DFT results

## LiSePS (Pm)
WC results
remark: doubtful: it includes the strain energy of another functional's geometry
formation energy: -0.62 eV/atom

## Ga3AlNP3 (Pmm2)
DFT (PBEsol) results
remark: without LO-TO splitting
highest zone-center phonon: 495 cm-1

## Na2LiWO3F3 (R3)
r2SCAN+D3(BJ) results
mean electronic relative permittivity: 2.498
long-wavelength refractive index (mean over directions): 1.580
birefringence (extraordinary less ordinary index): -0.106

## BaLi2AlS4 (I222), on the lattice of BaAg2AlS4
r2SCAN meta-GGA results
remark: doubtful
resistivity at 300 K: 341.0 μΩ cm

## W5Cu (P4/mmm)
r2SCAN meta-GGA results
density of states within about 0.2 eV of the Fermi level: 0.533 states/eV per atom
Drude plasma energy (mean over directions): 4.182 eV
Drude plasma energy (in the basal plane): 3.968 eV
Drude plasma energy (along c): 4.580 eV
resistivity times mean free path, ρλ (mean over directions): 13.45 10⁻¹⁶ Ω m²
resistivity times mean free path, ρλ (in the basal plane): 15.18 10⁻¹⁶ Ω m²

## TiZr2Se3S3 (P1)
HSE06+D3(BJ) results
volume: 21.5 Å³/atom

## Pd3Al (P63/mmc)
EAM (force field) results
volume: 15.3 Å³/atom

## RbTlHfF6 (P312), on the lattice of CsTlHfF6
HSE06 hybrid DFT results
calculated band gap: 6.26 eV

## Cs2HgClBr3 (Immm), -1% biaxial strain in the (100) plane
r2SCAN+rVV10+SOC results
volume: 36.9 Å³/atom

## Ta4W (I4/m)
r2SCAN meta-GGA results
lowest optical phonon at the zone centre (negative if imaginary): 119.1 cm⁻¹

## Sc2GaAlN4 (C2/m)
PET-OMat-S+D3(BJ) (machine-learned potential) results
shear modulus (Hill average): 128.7 GPa
Young's modulus (Hill average): 322.6 GPa
Poisson's ratio (Hill average): 0.254
longitudinal speed of sound in a polycrystal: 8.816 km/s
transverse speed of sound in a polycrystal: 5.066 km/s
elastic Debye temperature: 776.4 K

## stannite-type CZGeSe
r2SCAN meta-GGA results
volume: 21.8 Å³/atom
expt.: volume 21.73 Å³/atom (diffraction)

## YScCuNi (F-43m)
HSE06 hybrid DFT results
remark: doubtful: it includes the strain energy of another functional's geometry
formation energy: -0.32 eV/atom

## B2CS (I-42d)
MACE-MPA-0 (machine-learned potential) results
lowest optical phonon at the zone centre (negative if imaginary): 313.9 cm⁻¹

## In5GaAs6 (P31m)
DFT (PBEsol) results
bulk modulus: 57 GPa

## Cd2SnSiP4 (I-42m)
DFT (PBEsol) results
volume: 22.9 Å³/atom